DFT results

Q: What does TPSS give for the (11$\bar{2}$0) facet of BeCdSSe (space group R3m) (3.9 Å film)?
A: The electron affinity is 3.24 eV.

Q: What does PBEsol give for Ga substituting for In (next to 10 Au and 2 Ni) in Ni5Au7AgIn3 (space group Amm2) (1 in 6)?
A: The lattice constant a is 9.018 Å, the lattice constant b is 5.601 Å, the lattice constant c is 9.779 Å, the mean distance from the doped site to its 12 nearest neighbours is 2.808 Å and the change in volume per atom is -1.122 %.

Q: What does PBE give for the point defect $\mathrm{Si_{P}}$ (site 1 of 2) in a sheet of AgBiP$_{2}$S$_{6}$ (1 in 6)?
A: The work function is 6.08 eV.

Task: estimate the TPSS result for Al$_{2}$AsP$_{2}$SbTl$_{2}$ (space group Pm).
Answer: density of states within about 0.4 eV of the Fermi level 0.119 states/eV per atom

Q: What does rVV10 give for a free-standing 2D crystal of 3R-molybdenum ditelluride (4 layers) (remark: doubtful)?
A: The electron affinity is 4.20 eV.
When MoTe2 (P63/mmc) is measured, the electron affinity is 4.14 eV (film, 5.6 nm, UPS valence edge combined with the Tauc gap).

Q: What does PBEsol give for the (10$\bar{1}$0) facet of Mo$_{2}$Nb (space group P$\bar{3}$m1) (7.9 Å film) (remark: doubtful: the cells may differ in a second way, such as a distortion that only some of them made, so their differences needn't come from the stated change)?
A: The mean distance to the nearest neighbour is 2.531 Å, the distance between the film's outermost nuclei is 5.944 Å and the shortest distance between two atoms is 2.499 Å.

Task: estimate the r2SCAN result for the neutral point defect $\mathrm{H_{i}}$ in hcp palladium (space group P6$_{3}$/mmc) (36-atom cell) (remark: doubtful).
Answer: density of states within about 0.4 eV of the Fermi level 1.542 states/eV per atom

Task: estimate the PBEsol result for the (11-20) surface of Al2PAs (space group R3m) (9.9 Å film).
Answer: mean distance to the nearest neighbour 2.368 Å, distance between the film's outermost nuclei 8.485 Å and shortest distance between two atoms 2.319 Å

Q: What does PET-OMAD-S (machine-learned potential) give for H$_{4}$Li$_{3}$Na (space group Pm$\bar{3}$m)?
A: The formation energy is -0.33 eV/atom.

Task: estimate the LDA result for the (11$\bar{2}$0) facet of C$_{3}$GeSi$_{3}$Sn (space group P3m1) (5.0 Å film).
Answer: mean distance to the nearest neighbour 1.911 Å, distance between the film's outermost nuclei 4.755 Å and shortest distance between two atoms 1.691 Å

Q: What does PBE+D3 give for GeO$_{6}$SnZn$_{2}$ (space group R3) (remark: doubtful: it includes the strain energy of another functional's geometry)?
A: The formation energy is -1.57 eV/atom.

Q: What does HSE06@PBE give for O$_{8}$SbTaY$_{2}$ (space group P2)?
A: The calculated band gap is 5.11 eV.